{"formula": "Nb₃Ru₅Ni₄", "sg": "Pmmm, no. 47", "xc": "r2SCAN+rVV10", "density of states within about 0.4 eV of the Fermi level [states/eV per atom]": 0.766}
{"formula": "Sn₂BiSbTe₅", "sg": "P1, no. 1", "case": "P1 site ordering, fraction of unlike pairs = 33%", "xc": "PET-OMat-S (machine-learned potential)", "energy relative to the Cm order [meV/atom]": 0.267}
{"formula": "Ru8Ga", "sg": "I4/mmm", "xc": "r²SCAN", "bulk modulus [GPa]": 288}
{"formula": "Y₄Au₄SiGe₃", "sg": "Cm, no. 8", "xc": "HSE06", "volume [Å³/atom]": 21}
{"formula": "Fe2Ni9Si", "sg": "P4/mmm", "xc": "PBEsol", "energy of formation [eV/atom]": -0.2}
{"formula": "CaPdAs", "sg": "P-6m2, no. 187", "xc": "sX-LDA", "calculated band gap [eV]": 0.0}
{"formula": "AsS₂", "sg": "P-3m1, no. 164", "xc": "PBEsol", "remark": "doubtful", "mean Fermi velocity [10⁵ m/s]": 4.991}
{"formula": "TiPtNiHg", "sg": "I-4m2, no. 119", "xc": "SevenNet-0 (machine-learned potential)", "remark": "doubtful: it relaxed to a cell whose proportions differ from the given one's by over 8%", "volume [Å³/atom]": 16}
{"formula": "HfNb₂Sn", "sg": "P2₁/m, no. 11", "xc": "PBEsol", "lattice constant a [Å]": 4.308, "lattice constant b [Å]": 3.608, "lattice constant c [Å]": 10.30, "density [g/cm³]": 10.22, "mean distance to the nearest neighbour [Å]": 2.832, "β of the conventional cell [°]": 101.2}
{"formula": "AuVF₆", "sg": "R-3, no. 148", "xc": "PET-MAD-S 1.6+D3(BJ) (machine-learned potential)", "energy of formation [eV/atom]": -2.3}
{"formula": "SrO (strontium oxide)", "sg": "Pm-3m, no. 221", "case": "at 5 GPa", "measured": "SrO (Fm-3m) at ambient pressure: volume 14.99 Å³/atom (diffraction)", "xc": "r²SCAN", "volume [Å³/atom]": 14}
{"formula": "TiZnIn", "sg": "P6₃/mmc, no. 194", "xc": "HSE06", "volume [Å³/atom]": 18}
{"formula": "Y₂IrPd₃", "sg": "R-3m, no. 166", "case": "at 4 GPa", "xc": "HISS", "calculated band gap [eV]": 0.0}
{"formula": "Rb3NaAu2P2", "sg": "Pm", "xc": "LDA", "calculated smallest direct gap [eV]": 0.784}
{"formula": "C₆H₅FN₂O₂", "sg": "P2₁/c, no. 14", "xc": "rVV10", "remark": "doubtful", "hole mass (harmonic mean over directions) [m_e]": 3.834}
{"formula": "In₂O (indium suboxide)", "sg": "P-3m1, no. 164", "xc": "r²SCAN", "volume [Å³/atom]": 20}
{"formula": "CuAu₅", "sg": "C2/m, no. 12", "xc": "LDA", "density of states within about 0.2 eV of the Fermi level [states/eV per atom]": 0.279}
{"formula": "LaTlSeTe", "sg": "P-6m2", "case": "-1.6% biaxial strain in the (0001) plane", "xc": "PET-MAD-S 1.6 (machine-learned potential)", "volume [Å³/atom]": 35}
{"formula": "Sb2Ga2SSe5", "sg": "Cm", "xc": "PET-MAD-S 1.6+D3(BJ) (machine-learned potential)", "volume [Å³/atom]": 24}
{"formula": "C₁₀H₆F₆N₂O₂", "sg": "P-1, no. 2", "xc": "r2SCAN+D3(BJ)", "remark": "doubtful", "hole mass (harmonic mean over directions) [m_e]": 5.845}
{"formula": "ZrNbCAs", "sg": "P-3m1, no. 164", "case": "P-3m1 site ordering, fraction of unlike pairs = 15%", "xc": "r2SCAN-L", "remark": "doubtful: it includes the strain energy of another functional's geometry", "energy of formation [eV/atom]": -0.9}
{"formula": "B₆P₂AsSb₃", "sg": "P3m1, no. 156", "xc": "PBEsol+D3(BJ)", "calculated band gap [eV]": 0.0}
{"formula": "MnFeAu4Ga2", "sg": "P4/mmm", "xc": "PBEsol", "density [g/cm³]": 13.87, "mean distance to the nearest neighbour [Å]": 2.719, "lattice constant a [Å]": 4.431, "lattice constant c [Å]": 6.329, "mean distance from the Au site to its 12 nearest neighbours [Å]": 2.860}
{"formula": "InGaF6", "sg": "R-3", "xc": "HSE06", "volume [Å³/atom]": 14}